Calculated properties

With r²SCAN, we obtain for TaW$_3$NiSi$_7$ [Pmm2, No. 25] (remark: doubtful: it includes the strain energy of another functional's geometry) a formation energy per atom of 0.17 eV/atom. Experimentally, unstrained ZnTiO3 (R-3) has a band gap of 3.1 eV. Calculations on hexagonal zinc metatitanate (+2% isotropic strain within the (0001) plane) with HSEsol yield a calculated direct gap E$_g$,dir of 4.742 eV. Calculations on YbIn$_2$O$_4$ [C2/m, No. 12] (sheared by +3% between the [0001] and [1-100] axes) with r²SCAN (remark: 4f levels left out) yield a hole effective mass (harmonic mean over directions) of 1.683 m₀, an energy difference ΔE with respect to the unstrained lattice of 1.377 meV/atom and a shear stress τ of 1.005 GPa. Calculations on Nb$_3$Ta$_2$Mo$_2$ [R-3m, No. 166] with HSE06 yield an elastic stiffness coefficient c$_{33}$ of 324.8 GPa, an elastic stiffness coefficient c$_{44}$ of 74.67 GPa, a Voigt-Reuss-Hill Poisson ratio ν$_{VRH}$ of 0.415, a longitudinal sound velocity v$_l$ (polycrystalline) of 4.777 km/s, a polycrystalline shear wave velocity of 1.823 km/s and a Debye temperature from elastic wave velocities of 239.0 K. When unstrained BiVO4 (I41/amd) is measured, the volume is 14.63 Å³/atom (diffraction). With PBEsol, we obtain for tetragonal zircon bismuth vanadium tetraoxide (+2.4% isotropic strain within the (001) plane) a cell volume per atom of 14.7 Å³ per atom. With r²SCAN, we obtain for Ta$_2$MoRu$_8$Ni [P3m1, No. 156] (with the lattice vectors of Ta$_2$MoCo$_8$Ni) an average nearest-neighbour interatomic distance of 2.450 angstrom and a d$_{avg}$ (Ru site to first-shell neighbours) of 2.587 angstrom. Calculations on KAlTe2 [P42/m] (-1.5% biaxial strain in the (001) plane) with HSE06 yield a lattice parameter along the a axis of 7.793 angstrom, a lattice parameter c of 6.379 angstrom, a density ρ of 2.755 g cm⁻³, an average nearest-neighbour interatomic distance of 2.838 angstrom, a shortest bond length from K to its first coordination sphere of 3.489 angstrom and a longest K–X distance (X = first-shell neighbor) of 4.210 angstrom. Measurements on BaMg2Si2O7 (C2/c) find a = 7.241, b = 12.71, c = 13.75 Å (295 K, powder XRD, on the paper's own axes). With r²SCAN, we obtain for BaMg2Si2O7 [C2/c] (-2% uniaxial strain along [100]) a lattice parameter along the a axis of 7.099 angstrom, a length of lattice vector b of 12.70 angstrom, a lattice parameter c of 13.87 angstrom, a density ρ of 3.761 g cm⁻³, an average nearest-neighbour interatomic distance of 1.771 angstrom and a shortest bond length from Mg to its first coordination sphere of 1.947 angstrom. With BEEF-vdW, we obtain for SBN50 [P2/m, No. 10] (+2.4% isotropic strain within the (100) plane) (remark: doubtful) a hole effective mass (harmonic mean over directions) of 1.867 m₀. Calculations on Ir$_2$Co$_3$PtAl$_2$ [Pmmm, No. 47] ((001) biaxial strain, ε$_∥$ = +1%, ε$_⊥$ = 0) with HISS yield a D(E) averaged from about 0.2 eV below to about 0.2 eV above E$_F$ of 0.229 states/eV per atom, a spin polarisation near the Fermi level of -22.27 % and a maximum local spin moment of 2.199 μ_B. Calculations on Mg3La4Sn [R-3m] with MACE-MPA-0 (machine-learned potential) yield a compression modulus of 40 GPa. Calculations on Zn$_2$Cd$_3$S$_3$Se$_2$ [R3m, No. 160] with r²SCAN yield a cell volume per atom of 24.3 Å³ per atom. Calculations on BaV$_3$O$_8$ [C2/m, No. 12] with r²SCAN yield a cell volume per atom of 15.1 Å³ per atom. With r²SCAN, we obtain for NaLiV$_2$S$_4$ [P-3m1, No. 164] (with the lattice vectors of NaLiTa$_2$S$_4$) (remark: doubtful: the gap is so narrow that the bands may be inverted) a m$_e$* of 0.86 m₀. Calculations on Zr$_4$NbCN$_4$ [R3m, No. 160] with BEEF-vdW yield a calculated E$_{gap}$ of 0.00 eV. With PBEsol, we obtain for Cs$_3$RhO$_4$ [I4/mmm, No. 139] a cell volume per atom of 21.6 Å³ per atom. Experimentally, GeBiSbTe4 (trigonal, R-3m) has a band gap of 0.2 eV. With HSE06, we obtain for GeBiSbTe4 [Cm] a calculated E$_{gap}$ of 0.53 eV. Calculations on ordered LaAs$_{0.8}$Sb$_{0.2}$ [R-3m, No. 166] with SevenNet-l3i5 (machine-learned potential) yield a minimum optical phonon frequency ω$_{min}$ at the Γ point (imaginary modes negative) of 44.49 cm⁻¹. Calculations on Nb$_6$MoPd [Cmmm, No. 65] (at 6 GPa) with r²SCAN yield a lattice parameter along the a axis of 6.425 angstrom, a length of lattice vector b of 12.84 angstrom, a lattice parameter c of 3.256 angstrom, a density ρ of 9.398 g cm⁻³, an average nearest-neighbour interatomic distance of 2.775 angstrom and a shortest bond length from Nb to its first coordination sphere of 2.758 angstrom. With HISS, we obtain for Mn2MoN [R3m] (-1% biaxial strain in the (11-20) plane) a net magnetization of 1.37 Bohr magnetons per atom. Measurements on C4H15B11Br6Si (P-1) find a volume of 13.51 Å³/atom (150 K, diffraction). With r2SCAN+D3(BJ), we obtain for C4H15B11Br6Si [P-1] (remark: doubtful: the cell isn't fully relaxed) a cell volume per atom of 13.3 Å³ per atom. In the lab, Lu2Te3 (orthorhombic, Fddd) shows a density of 7.8 g/cm³ (298 K). With r2SCAN+D3(BJ), we obtain for lutetium sesquitelluride [R-3m, No. 166] a density ρ of 6.967 g cm⁻³, an average nearest-neighbour interatomic distance of 2.963 angstrom, a lattice parameter along the a axis of 4.270 angstrom, a lattice parameter c of 33.17 angstrom and a d$_{avg}$ (Te site to first-shell neighbours) of 3.038 angstrom. Calculations on KIrS$_2$ [P-3m1, No. 164] with PBEsol yield a compression modulus of 78 GPa. Calculations on ordered W$_{0.75}$Mo$_{0.25}$O$_3$ [I4mm, No. 107] (+2.4% uniaxial deformation along [100], cell otherwise fixed) with evGW0@r2SCAN yield a calculated E$_{gap}$ of 1.13 eV. Calculations on HfZr$_2$SiC$_4$ [P3m1, No. 156] (at 10 GPa) with DD-RSH-CAM yield a calculated E$_{gap}$ of 1.21 eV. Calculations on Ga$_4$Al$_2$AsSb$_5$ [C2, No. 5] with MACE-MPA-0 (machine-learned potential) yield a minimum optical phonon frequency ω$_{min}$ at the Γ point (imaginary modes negative) of 59.38 cm⁻¹. Calculations on Al$_7$P$_2$AsSb$_4$ [R3m, No. 160] with r²SCAN yield a formation energy per atom of -0.37 eV/atom. Calculations on SnGe4Se5 [C2/m] (+1% uniaxial strain along [100], other dimensions held) with PBEsol yield a calculated E$_{gap}$ of 0.00 eV. Calculations on V$_4$TiC$_5$ [R-3m, No. 166] ((0001) biaxial strain, ε$_∥$ = +2%, ε$_⊥$ = 0) with r²SCAN (remark: doubtful) yield an energy difference ΔE with respect to the unstrained lattice of 16.59 meV/atom. Calculations on MgTaBi [P4/nmm, No. 129] with PET-OMat-S (machine-learned potential) (remark: doubtful: the cell is unstable against strain in DFT) yield a compression modulus of 72 GPa. Calculations on Ca3CdNb2O9 [P-3m1] with AM05 (remark: doubtful: it includes the strain energy of another functional's geometry) yield a formation energy per atom of -2.60 eV/atom. Calculations on FeNi6Cu [P4/mmm] with LDA yield a D(E) averaged from about 0.2 eV below to about 0.2 eV above E$_F$ of 0.944 states/eV per atom, a spin polarisation near the Fermi level of -62.72 %, a G$_{VRH}$ of 107.3 GPa, a Young's modulus (Voigt–Reuss–Hill average) of 280.7 GPa, an elastic stiffness coefficient c$_{11}$ of 328.2 GPa and an elastic stiffness coefficient c$_{12}$ of 200.0 GPa.